In experiments on AlP (F-43m) at ambient pressure, the band gap is 2.45 eV (300 K, indirect).
Task: estimate the PBEsol result for zinc-blende AlP (space group F-43m) (at a pressure of 1.5 GPa).
Answer: calculated VBM–CBM gap 1.42 eV

Measurements on InP (F-43m) find a band gap of 1.35 eV (sphalerite, at Γ).
Q: What does HSE06 give for zinc-blende InP (space group F-43m)?
A: The calculated VBM–CBM gap is 1.47 eV.

As measured, Ni3Sn (P63/mmc) has a band gap of 0 eV (a metal, no gap).
Task: estimate the r2SCAN result for D019 Ni3Sn.
Answer: calculated VBM–CBM gap 0.00 eV

Task: estimate the rev-vdW-DF2 result for rhombohedral ordered Ga0.5Al0.5N (space group R3m).
Answer: calculated VBM–CBM gap 2.62 eV

Experimentally, Cs2PtI6 (Fm-3m) has a band gap of 1.3 eV (powder, experimental gap).
Task: estimate the HSE06 result for vacancy-ordered double perovskite Cs2PtI6.
Answer: calculated VBM–CBM gap 1.35 eV

Experiment gives Mg2Si (Fm-3m) a band gap of 0.8 eV (approximate value).
Task: estimate the GW (G₀W₀@LDA) result for cubic Mg2Si (space group Fm-3m).
Answer: calculated VBM–CBM gap 0.65 eV

Q: What does HSE06@PBE give for orthorhombic SrCaZnN2 (space group Cmcm)?
A: The calculated VBM–CBM gap is 1.82 eV.

In experiments on AgBiTe2 (rocksalt (B1), Fm-3m), the band gap is 0.3 eV.
Q: What does LDA give for AgBiTe2 (space group R-3m)?
A: The calculated VBM–CBM gap is 0.00 eV.

Task: estimate the PBEsol result for layered LiCoO2 (remark: doubtful).
Answer: calculated VBM–CBM gap 1.09 eV

Q: What does r2SCAN give for YGaN2 (space group I-42d)?
A: The calculated VBM–CBM gap is 2.84 eV.

In the lab, unstrained SiC (6H) shows a band gap of 3.02 eV (below 5 K).
Task: estimate the PBE+D3 result for orthorhombic SiC (space group Cmmm) (shear strain of +6.75% between the [010] and [100] directions).
Answer: calculated VBM–CBM gap 0.00 eV

As measured, GeO2 (amorphous) has an optical gap of 5.6 eV (absorption edge, fused glass).
Task: estimate the r2SCAN result for tetragonal GeO2 (space group I41/amd).
Answer: calculated VBM–CBM gap 2.99 eV

Experiment gives ZnS (F-43m) a band gap of 3.6 eV (sphalerite).
Q: What does HSE06 give for zinc-blende ZnS (space group F-43m)?
A: The calculated VBM–CBM gap is 3.49 eV.

Experiment gives SnS2 (P-3m1) at ambient pressure a band gap of 2.28 eV (single crystal, 300 K, indirect, XPS and IPES).
Q: What does PBEsol+D3(BJ) give for 2H-SnS2 (at a pressure of 1.5 GPa)?
A: The calculated VBM–CBM gap is 0.83 eV.

In experiments on CaF2 (Fm-3m), the band gap is 12.6 eV.
Task: estimate the HSE06@PBE result for CaF2 (space group Fm-3m).
Answer: calculated VBM–CBM gap 9.48 eV

Measurements on YAuGe (P63mc) find a band gap of 0 eV (a metal, no gap).
Task: estimate the r2SCAN+D3(BJ)-ATM+SOC result for hexagonal YAuGe (space group P63mc).
Answer: calculated VBM–CBM gap 0.00 eV

Task: estimate the PBEsol result for V3HfCN3 (space group P4mm).
Answer: calculated VBM–CBM gap 0.00 eV

Measurements on unstrained RuO2 (P42/mnm) find a band gap of 0 eV (a metal, no gap).
Q: What does r2SCAN give for RuO2 (space group P42/mnm) (-0.5% uniaxial strain along [001])?
A: The calculated VBM–CBM gap is 0.00 eV.

As measured, SiO2 (quartz, P3121) at ambient pressure has a band gap of 9.0 eV (approximate).
Task: estimate the PBE+D3 result for β-cristobalite SiO2 (space group I-42d) (at a pressure of 4 GPa).
Answer: calculated VBM–CBM gap 6.46 eV

When KLuS2 (R-3m) is measured, the optical gap is 4.03 eV (at room temperature, by photoluminescence excitation, on Eu-doped single-crystalline platelets).
Task: estimate the HSE06@PBE result for KLuS2 (space group R-3m).
Answer: calculated VBM–CBM gap 3.32 eV

When unstrained GeTe (R3m) is measured, the optical gap is 0.5 eV.
Task: estimate the PBE result for alpha-GeTe (space group R3m) (under biaxial strain of +2% in the (0001) plane).
Answer: calculated VBM–CBM gap 0.67 eV

As measured, Cu2O (Pn-3m) at ambient pressure has a band gap of 2.2 eV (direct).
Q: What does WC give for cubic Cu2O (space group Pn-3m) (at a pressure of 4 GPa)?
A: The calculated VBM–CBM gap is 0.59 eV.

Task: estimate the HSE06 result for tetragonal ordered In0.5Sc0.5N (space group P-4m2).
Answer: calculated VBM–CBM gap 2.38 eV

Q: What does HSE06@PBE give for rhombohedral NaNGeO (space group R3m)?
A: The calculated VBM–CBM gap is 1.50 eV.